Calculated properties

We ran r²SCAN on LiAgNb2O6 in No. 146 and found that its calculated min. direct gap is 2.929 eV. We ran HSE06 on ordered MgSe0.8Te0.2 in No. 44 and found that its calculated min. direct gap is 2.858 eV. When orthorhombic tridymite (silicon(IV) oxide) in No. 20 (uniaxial strain ε = +1.6% along [100]) is calculated with r²SCAN, the calculated min. direct gap is 6.294 eV. When unstrained SiO2 (P42/mnm) is measured, the optical gap is 8.75 eV (single crystal, 290 K, optical absorption threshold). When dichlorotrisulfane in No. 14 is calculated with HSE06@PBE, the calculated min. direct gap is 2.768 eV. When Zn3SSe2 in No. 156 is calculated with GW (G0W0@PBE), the calculated min. direct gap is 2.487 eV. We ran HSEsol on ordered CdSe0.5Te0.5 in No. 160 and found that its calculated min. direct gap is 0.862 eV. We ran HSE06@PBE on ordered GeS0.5Se1.5 in No. 5 (under uniaxial strain of +1.6% in the [001] direction, other dimensions fixed) and found that its calculated min. direct gap is 2.717 eV. When InGaAlN3 in Cc (-0.8% uniaxial strain along [010]) is calculated with PBE, the calculated min. direct gap is 1.581 eV.